Crystal & Space group & Method & Remark & Result & experiment \\
\hline
anti-ThCr2Si2-type BiGd$_2$O$_2$ & - & r2SCAN meta-GGA & - & largest local moment 6.85 Bohr magnetons; magnetization 0.00 T; absolute value of the spin polarization at E$_F$ 0.0 %; energy advantage of parallel spin alignment over the best alternative arrangement -8 meV per magnetic atom & - \\
ordered Na$_{0.5}$Li$_{0.5}$CuF$_3$ & Pc, #7 & r2SCAN meta-GGA & - & largest local moment 0.75 Bohr magnetons; magnetization 0.00 T; energy advantage of parallel spin alignment over the best alternative arrangement -19.7 meV per magnetic atom & - \\
Li$_3$Mn$_2$NiP$_3$ & P4/nmm, #129 & r2SCAN meta-GGA & - & largest local moment 3.64 Bohr magnetons; magnetization 0.00 T; absolute value of the spin polarization at E$_F$ 0.0 %; energy advantage of parallel spin alignment over the best alternative arrangement -540 meV per magnetic atom & - \\
B$_3$MnV & Cmcm, #63 & r2SCAN meta-GGA & - & largest local moment 2.21 Bohr magnetons; magnetization 0.00 T; absolute value of the spin polarization at E$_F$ 0.0 %; energy advantage of parallel spin alignment over the best alternative arrangement -23.4 meV per magnetic atom & - \\
Br$_2$Mn & P$\bar{1}$, #2 & r²SCAN+rVV10 & - & largest local moment 4.47 Bohr magnetons; magnetization 0.00 T; energy advantage of parallel spin alignment over the best alternative arrangement -28 meV per magnetic atom & Br2Mn (trigonal, P-3m1): ordered moment = 5 μB (for Mn, 1.35 K) \\
F$_8$IrPd & Imm2, #44 & DFT (PBE) & - & largest local moment 0.69 Bohr magnetons; magnetization 0.00 T & - \\
BO$_4$V$_2$ & Fd$\bar{3}$m, #227 & DFT (PBE) & - & largest local moment 0.97 Bohr magnetons; magnetization 0.00 T; absolute value of the spin polarization at E$_F$ 0.0 %; energy advantage of parallel spin alignment over the best alternative arrangement -32 meV per magnetic atom & - \\
ThMn2GaC & Cmcm & r2SCAN meta-GGA & - & largest local moment 2.90 Bohr magnetons; magnetization 0.00 T; absolute value of the spin polarization at E$_F$ 0.0 %; energy advantage of parallel spin alignment over the best alternative arrangement -185 meV per magnetic atom & - \\
H$_2$Mn$_2$O$_6$S & C2/c, #15 & r²SCAN+U+rVV10 & - & largest local moment 4.21 Bohr magnetons; magnetization 0.00 T; energy advantage of parallel spin alignment over the best alternative arrangement -19 meV per magnetic atom & - \\
Cu$_2$MnO$_6$Ta & C2/m, #12 & r2SCAN meta-GGA & - & largest local moment 2.82 Bohr magnetons; magnetization 0.23 T; absolute value of the spin polarization at E$_F$ 100 %; energy advantage of parallel spin alignment over the best alternative arrangement 768 meV per magnetic atom & - \\
CsFeO$_4$V & C2, #5 & r²SCAN+U & - & largest local moment 3.28 Bohr magnetons; magnetization 0.00 T; energy advantage of parallel spin alignment over the best alternative arrangement -5 meV per magnetic atom & - \\
F$_6$GaGd & R$\bar{3}$, #148 & r2SCAN meta-GGA & the magnetic order is undecided & largest local moment 6.85 Bohr magnetons; magnetization 0.67 T; energy advantage of parallel spin alignment over the best alternative arrangement 0.0 meV per magnetic atom & - \\
Mn2Sn & P63/mmc & r2SCAN meta-GGA & - & largest local moment 4.04 Bohr magnetons; magnetization 0.00 T; absolute value of the spin polarization at E$_F$ 0.0 %; energy advantage of parallel spin alignment over the best alternative arrangement -49 meV per magnetic atom & saturation magnetisation = 0.59 T (at liquid air temperature) \\
CsFe$_4$KO$_7$ & P312, #149 & HSE06 hybrid DFT & - & largest local moment 4.04 Bohr magnetons; magnetization 0.00 T & - \\
KLaMoNbO$_6$ & P2$_1$, #4 & r2SCAN meta-GGA & - & largest local moment 1.26 Bohr magnetons; magnetization 0.01 T; absolute value of the spin polarization at E$_F$ 60 % & - \\
Ni12Fe7O24 & C2/m & r²SCAN+U & the magnetic order is undecided & largest local moment 3.99 Bohr magnetons; magnetization 0.36 T; absolute value of the spin polarization at E$_F$ 34 %; energy advantage of parallel spin alignment over the best alternative arrangement -92 meV per magnetic atom & - \\
F$_6$Hg$_3$Ni$_2$Se$_2$ & P$\bar{3}$m1, #164 & r2SCAN meta-GGA & - & largest local moment 1.70 Bohr magnetons; magnetization 0.20 T; energy advantage of parallel spin alignment over the best alternative arrangement 0.0 meV per magnetic atom & - \\
CoAsO4 & P3121 & HSE06 hybrid DFT & - & largest local moment 2.98 Bohr magnetons; magnetization 0.17 T; energy advantage of parallel spin alignment over the best alternative arrangement -3 meV per magnetic atom & - \\
FeNiO$_5$V & C2/c, #15 & r²SCAN+U & - & largest local moment 3.96 Bohr magnetons; magnetization 0.00 T; energy advantage of parallel spin alignment over the best alternative arrangement -77 meV per magnetic atom & - \\
NiPd$_3$ & Pm$\bar{3}$m, #221 & r2SCAN meta-GGA & - & largest local moment 1.05 Bohr magnetons; magnetization 0.42 T; absolute value of the spin polarization at E$_F$ 71 %; energy advantage of parallel spin alignment over the best alternative arrangement 77 meV per magnetic atom & - \\
Cl$_6$FeRb$_2$ & I4/mmm, #139 & DFT (PBE) & - & largest local moment 3.22 Bohr magnetons; magnetization 0.18 T & - \\
Li8CoO6 & P63cm & r2SCAN meta-GGA & - & largest local moment 2.96 Bohr magnetons; magnetization 0.42 T; energy advantage of parallel spin alignment over the best alternative arrangement 1 meV per magnetic atom & - \\
Cs2VF6 & I4/mmm & r²SCAN+U & the magnetic order is undecided & largest local moment 0.78 Bohr magnetons; magnetization 0.06 T; energy advantage of parallel spin alignment over the best alternative arrangement 0.0 meV per magnetic atom & - \\
BFe & I4$_1$/amd, #141 & DFT-LDA & the magnetic order is undecided & largest local moment 1.22 Bohr magnetons; magnetization 0.95 T; absolute value of the spin polarization at E$_F$ 66 %; energy advantage of parallel spin alignment over the best alternative arrangement 5 meV per magnetic atom & BFe (BFe type, Pnma): saturation moment per atom = 0.56 μB (bulk magnetic measurements); BFe (Pnma): ordered moment = 1.1 μB (for Fe, 4 K, magnetisation) \\
Co$_2$LiMn$_3$O$_8$ & C2/m, #12 & r2SCAN meta-GGA & - & largest local moment 3.20 Bohr magnetons; magnetization 0.34 T; energy advantage of parallel spin alignment over the best alternative arrangement -103 meV per magnetic atom & - \\
ZnZr & R$\bar{3}$m, #166 & r²SCAN+rVV10 & - & largest local moment 0.67 Bohr magnetons; magnetization 0.06 T; absolute value of the spin polarization at E$_F$ 3 %; energy advantage of parallel spin alignment over the best alternative arrangement 50 meV per magnetic atom & - \\
Rh$_2$SnV & Fm$\bar{3}$m, #225 & r2SCAN meta-GGA & - & largest local moment 1.87 Bohr magnetons; magnetization 0.56 T; absolute value of the spin polarization at E$_F$ 59 %; energy advantage of parallel spin alignment over the best alternative arrangement 72 meV per magnetic atom & - \\
ArCCr$_2$F$_2$ & P$\bar{3}$m1, #164 & r²SCAN+rVV10 & - & largest local moment 2.48 Bohr magnetons; magnetization 0.00 T; energy advantage of parallel spin alignment over the best alternative arrangement -312 meV per magnetic atom & - \\
CuLi$_{10}$O$_8$ & P$\bar{4}$, #81 & r2SCAN meta-GGA & - & largest local moment 0.54 Bohr magnetons; magnetization 0.00 T; energy advantage of parallel spin alignment over the best alternative arrangement -82 meV per magnetic atom & - \\
SrEu(CO3)2 & Pmm2 & r2SCAN meta-GGA & - & largest local moment 6.81 Bohr magnetons; magnetization 0.71 T; energy advantage of parallel spin alignment over the best alternative arrangement 1 meV per magnetic atom & - \\
Fe$_3$KO$_7$Si & P3, #143 & r²SCAN+U & - & largest local moment 3.96 Bohr magnetons; magnetization 0.39 T; energy advantage of parallel spin alignment over the best alternative arrangement -202 meV per magnetic atom & - \\
BiKO$_6$Tc$_2$ & R3, #146 & HSE06+D3 & - & largest local moment 1.61 Bohr magnetons; magnetization 0.00 T; energy advantage of parallel spin alignment over the best alternative arrangement -206 meV per magnetic atom & - \\